Ta4Mo (R-3m, rhombohedral)
functional: WC
bulk modulus: 225 GPa

Co2NiGa3 (P4/mmm), -1% biaxial strain in the (001) plane
functional: rVV10
mean density of states in a window of roughly ±0.2 eV centred on EF: 0.470 states/eV per atom

Mn2Fe3Sn3 (Pmmm, orthorhombic)
functional: DFT (PBEsol)
lattice constant a: 3.778 Å
b lattice parameter: 3.894 Å
unit-cell parameter c: 7.978 Å
crystal density: 8.963 g/cm³
average nearest-neighbour interatomic distance: 2.640 Å

Zr2Ti2Au (Cmmm)
functional: optB88-vdW
mean density of states in a window of roughly ±0.2 eV centred on EF: 1.127 states/eV per atom

Mn3Fe3Pt2Ni2 (P4mm, tetragonal), under 6 GPa
functional: DFT (r2SCAN)
mean density of states in a window of roughly ±0.2 eV centred on EF: 0.644 states/eV per atom
DOS spin polarization near EF: -13.09 %
highest spin magnetic moment among all atomic sites: 3.767 μ_B

Cu2InGaO4 (R-3m, rhombohedral)
functional: optB88-vdW
remark: doubtful: it includes the strain energy of another functional's geometry
enthalpy of formation: -1.31 eV/atom

1T-platinum(IV) sulfide, +3% biaxial strain in (10-10), no Poisson relaxation
functional: DSH
calculated smallest direct gap: 1.573 eV

PtSi2O4 (P21/c, monoclinic)
functional: r²SCAN+rVV10
crystal density: 7.126 g/cm³
average nearest-neighbour interatomic distance: 1.797 Å
lattice constant a: 4.672 Å
b lattice parameter: 5.682 Å
unit-cell parameter c: 6.216 Å
angle between the a and c axes of the conventional cell: 117.1 degrees

MnNiN2 (I-42d)
functional: DFT (PBEsol)
volume: 9.5 Å³/atom

PtZn3 (I4/mmm, tetragonal)
functional: vdW-DF-cx
bulk modulus: 157 GPa

InGaAlTe3 (Cm, monoclinic), (001) plane strained biaxially by +0.8%
functional: rev-vdW-DF2
volume: 33.0 Å³/atom

CaLaAuCd (F-43m), on the lattice of CaLaAuZn
functional: HSEsol
mean density of states in a window of roughly ±0.2 eV centred on EF: 0.534 states/eV per atom
mean magnitude of the group velocity on the Fermi surface: 4.980 10⁵ m/s

LaNi2C4 (I41/amd, tetragonal), fixed LaNi2O4 cell
functional: vdW-DF
mean density of states in a window of roughly ±0.4 eV centred on EF: 0.251 states/eV per atom

BeHgSn2As4 (I-4)
functional: DFT (r2SCAN)
crystal density: 6.149 g/cm³
average nearest-neighbour interatomic distance: 2.421 Å
lattice constant a: 5.850 Å
unit-cell parameter c: 11.79 Å
⟨dNN⟩ (Hg site, 4-fold coordination): 2.628 Å

C12H14MnN4O14 (P-1, triclinic), under 1.5 GPa
functional: r²SCAN+rVV10
volume: 8.6 Å³/atom
experiment: C12H14MnN4O14 (P-1) at ambient pressure: volume 9.99 Å³/atom (297 K, diffraction)

Zn2SnGeO6 (R3)
functional: HSE06@PBE
calculated smallest direct gap: 3.327 eV